Nb5Cr (Cmmm, no. 65), (001)-plane biaxial strain: -1% / SevenNet-l3i5 (machine-learned potential) / cell volume per atom 17.4 Å3/atom
LaBiAl2O6 (P4/mmm, no. 123) / r2SCAN / heat of formation -2.97 eV/atom
MnNi6Ga (P4/mmm), -2.4% uniaxial strain along [001] / LDA / net magnetic moment μ 0.52 μB per atom
iridium oxide (IrO2) (Pa-3, no. 205), under 10 GPa / MS-PBEl / cell volume per atom 9.5 Å3/atom [measured: IrO2 (P42/mnm) at ambient pressure: volume 10.68 Å³/atom (diffraction)]